compound, symmetry, case, measured, functional, remark, result
foordite SnNb₂O₆, -, -2.4% uniaxial strain along [100], -, DFT (r2SCAN), doubtful, conduction-band effective mass 1.84 m0
Ta₄RuCo₄Ni, No. 123, -, -, DFT-PBEsol, -, ΔHf -0.15 eV atom⁻¹
IrSi₄O₁₀, No. 130, -, -, rVV10, -, mean atomic volume 14.0 A^3/atom
PdFe4, C2/m, on the lattice of PdNi4, -, DFT (r2SCAN), -, N(E) within ~0.2 eV of EF 0.743 states/eV per atom; spin polarisation of the electronic states near the Fermi level -67.43 %; highest spin magnetic moment among all atomic sites 2.827 μB
CsTiSe2, C2/c, -, -, hybrid DFT (HSE06), -, mean atomic volume 36.5 A^3/atom
TiPtNi₂Ge₂, No. 99, -, -, MN15-L, -, N(E) within ~0.2 eV of EF 0.991 states/eV per atom
CCl₃F₃Si, No. 12, -, -, SevenNet-l3i5+D3(BJ) (machine-learned potential), -, ΔHf -1.47 eV atom⁻¹
KBaI₂Br, No. 47, "at 1.5 GPa, started as P21/m", -, DFT-PBEsol, -, ΔH relative to Pmmm -168.1 meV/atom
Sb₈Se₅STe₆, No. 8, +1.5% uniaxial strain along [100], -, HSE06+D3(BJ), -, calculated smallest valence-to-conduction band gap at the same k-point 0.700 eV
Bi2WO6, Aea2, -2% biaxial strain in the (100) plane, "Bi2WO6 (Aea2): a = 5.461 Å (nanostructure, powder XRD, on the paper's own axes); unstrained Bi2WO6 (Pca21): density = 9.5 g/cm³", hybrid DFT (HSE06), -, a 5.541 Å; b-axis length 16.36 Å; c lattice constant 5.433 Å; ρ 9.413 g/cm³; mean distance to the closest neighbouring atom 1.969 Å; distance from oxygen to the closest atom in its first coordination shell 1.784 Å
Ni3In2Se2, R-3m, -, -, DFT (LDA), -, calculated E_gap 0.00 eV
HfTi₃Si₂Ge₂, No. 6, -, -, DFT (r2SCAN), -, N(E) within ~0.2 eV of EF 0.280 states/eV per atom
Li₂PbSnS₂Se₂, No. 3, P2 order with 44% unlike pairs, -, r2SCAN+rVV10, doubtful: it includes the strain energy of another functional's geometry, total-energy difference E − E(ordered C2) 4.548 meV/atom
PdSn, No. 11, -, -, DFT-PBEsol, -, ΔHf -0.51 eV atom⁻¹
AcAgTeO₆, No. 149, -, -, SevenNet-l3i5 (machine-learned potential), -, c44 47.08 GPa; Poisson's ratio νH in the Hill approximation 0.369; longitudinal sound velocity vl (polycrystalline) 4.622 km s⁻¹; transverse wave speed cT in a polycrystalline solid 2.106 km s⁻¹; θD^el 285.1 K
Ag₂ScTlS₄, No. 82, -, -, PET-OMat-S (machine-learned potential), -, wavenumber of the lowest-lying optical phonon at the Brillouin zone centre (negative if imaginary) 26.97 cm^-1
Mg₅Ni₆Al, No. 71, on the lattice of Mg5Pt6Al, -, DFT-PBEsol, -, θD^el 381.0 K
NbPt₃, No. 221, -, -, RPA@r2SCAN, -, ΔHf -0.56 eV atom⁻¹
TiNbN₂, No. 123, +0.8% biaxial strain in the (001) plane, -, LAK, -, N(E) within ~0.2 eV of EF 0.465 states/eV per atom; average vF 7.900 10⁵ m/s
PbMnZnF6, P312, on the lattice of BaMnZnF6, -, DFT-PBEsol, -, highest spin magnetic moment among all atomic sites 4.441 μB
antiperovskite Lu₃AlC, No. 221, on the lattice of Lu3TlC, -, PET-MAD-S 1.6 (machine-learned potential), -, wavenumber of the lowest-lying optical phonon at the Brillouin zone centre (negative if imaginary) 88.45 cm^-1
Hg₃Zn₃Se₄Te₂, No. 156, -1.5% uniaxial strain along [0001], -, Stillinger-Weber (force field), -, mean atomic volume 27.0 A^3/atom
Co₇Ag, No. 42, -, -, EAM (force field), -, mean atomic volume 12.0 A^3/atom
Mg₃Al₃Si₂TaO₁₄, No. 150, -, -, GW (G₀W₀@HSE06), -, calculated E_gap 7.54 eV